Simulation summary

| Crystal | Space group | System | Theory | Remark | Result | measured |
|---|---|---|---|---|---|---|
| dihafnium selenide | P-3m1 | - | r2SCAN+rVV10 | - | density 11.63 g/cm³; energy above competing phases 70 meV/atom; cohesive energy 6.24 eV/atom; states at Fermi level 0.28 per eV per atom | - |
| pyrochlore indium digermanate | - | - | r2SCAN | - | density 7.00 g/cm³; energy above competing phases -8 meV/atom; cohesive energy 4.79 eV/atom | - |
| Ba1 Be4 Si3 | P4/mmm | (102) surface plane | r2SCAN | perhaps lowered by a distortion | surface energy 0.6 J/m² | - |
| gallium oxide chloride | P4/nmm | - | HSE06 | - | calculated band gap 4.1 eV | - |
| 500 °C-annealed MoS2 with a WS2 content of 10% and tantalum doping of 10^20.2 cm⁻³ (growth conditions: 1100 °C, anion share 0.75, 10^−2 bar hydrogen) | - | - | r2SCAN | hydrogen from H2 or its compound with the anion, whichever gives it the lower chemical potential | log10 of the holes per cm³ 20.20; acceptor level 0.0992 eV; log10 of the solubility per cm³ 20.86; supersaturation -0.462 eV | - |
| Al1 Lu2 Ru2 | C2/c | (11-1) surface plane | RPBE | - | adsorption energy of whole N2 in RPBE -0.99 eV | - |
| cubic CsHgCl3 | - | - | HSE06 | - | calculated band gap 0.5 eV | - |
| L12 La3In | Pm-3m | - | r2SCAN | - | volume 33 Å³ per atom | volume 32.88 Å³/atom (diffraction) |
| Cs1 Pb2 Y2 | I4/mmm | - | PBE | - | volume 41 Å³ per atom | - |
| B1 Ba1 K1 N2 | Cmcm | - | PBE | - | density 3.71 g/cm³; energy above competing phases 5 meV/atom; cohesive energy 4.70 eV/atom | - |
| Ge2 La1 Pt3 | P6/mmm | - | r2SCAN | - | density 12.89 g/cm³; energy above competing phases 184 meV/atom; cohesive energy 5.54 eV/atom; states at Fermi level 0.66 per eV per atom | - |
| ZrNF | P21/m | - | r2SCAN+rVV10 | - | density 5.44 g/cm³; energy above competing phases 23 meV/atom; cohesive energy 6.75 eV/atom | - |
| Li2Er8H8S9 | R-3m | - | PBEsol | - | mean surface energy of the equilibrium shape 0.64 J/m²; share of the equilibrium shape on its main form of face 61 %; flatness of the equilibrium shape 2.88; elongation of the equilibrium shape 1; sphericity of the equilibrium shape 0.72; formation energy of a 5 nm particle -1.517 eV per atom | - |
| TmAsO4 | I41/amd | - | r2SCAN | 4f levels left out | calculated least direct gap 4.81 eV | - |
| monoclinic digallium trisulfide | Cc | - | HSE06 | - | calculated least direct gap 2.98 eV | optical gap 3.44 eV (α, monoclinic) |
| sulfur in −1%-strained Al42Ga6N48 | - | - | HSE (32% exact exchange) | - | energy over the unstrained binaries 18 meV per cation | - |